Calculated properties

Within LDA, Ba₂CoAuN (P4/mmm, tetragonal) (remark: doubtful: it includes the strain energy of another functional's geometry) is found to have a formation energy of -0.64 eV/atom. 15R-ZnS (-1.5% strain applied along the [0001] axis) was studied in Stillinger-Weber (force field), where its volume equals 19.7 Å³/atom. Experimentally, unstrained ZnS (15-layer polytype, R3m) has a volume of 19.85 Å³/atom (diffraction). Within GGA-PBEsol, YZnGa (Imm2, orthorhombic) is found to have a density of 6.419 g/cm³, a mean distance to the nearest neighbour of 2.690 Å, a lattice constant a of 4.356 Å, a lattice constant b of 7.085 Å, a lattice constant c of 7.511 Å and a shortest distance from Ga to another atom of 2.527 Å. LiAs3O8 (C2/m) (-1.5% biaxial strain in the (001) plane) was studied in vdW-DF-C09, where its computed band gap equals 1.52 eV. Within r²SCAN, ZrNi₄Au₄ (I4/mmm, tetragonal) (with the lattice vectors of ZrPd₄Au₄) is found to have a mean distance to the nearest neighbour of 2.766 Å and a mean distance from the Ni site to its 12 nearest neighbours of 2.847 Å. Within PBEsol+SOC, CaMnAs (P4/nmm) (at 4.5 GPa) is found to have a density of states within about 0.2 eV of the Fermi level of 0.396 states/eV per atom, a largest spin moment on one atom of 1.936 μB and a largest orbital moment on one atom, in size of 0.021 μB. Within HSE06, CdGeAs₂ (Ama2, orthorhombic) is found to have a density of states within about 0.4 eV of the Fermi level of 0.103 states/eV per atom. CCl₃F₃Ge (C2/m, monoclinic) was studied in r²SCAN+D3(BJ), where its formation energy equals -1.40 eV/atom. KRbNaHoF6 (F-43m) was studied in GGA-PBEsol, where its magnetic moment equals 0.40 μB/atom. Within rSCAN, K3RbPbP2 (R3m) is found to have a volume of 39.9 Å³/atom. Within AM05, La2Zn5Al3 (P-4m2) is found to have a computed band gap of 0.00 eV. CrPt2 (Cm) (on the lattice of CrIr2) was studied in r²SCAN (remark: doubtful), where its density of states within about 0.2 eV of the Fermi level equals 0.921 states/eV per atom, its spin polarisation near the Fermi level equals 1.70 % and its largest spin moment on one atom equals 2.979 μB.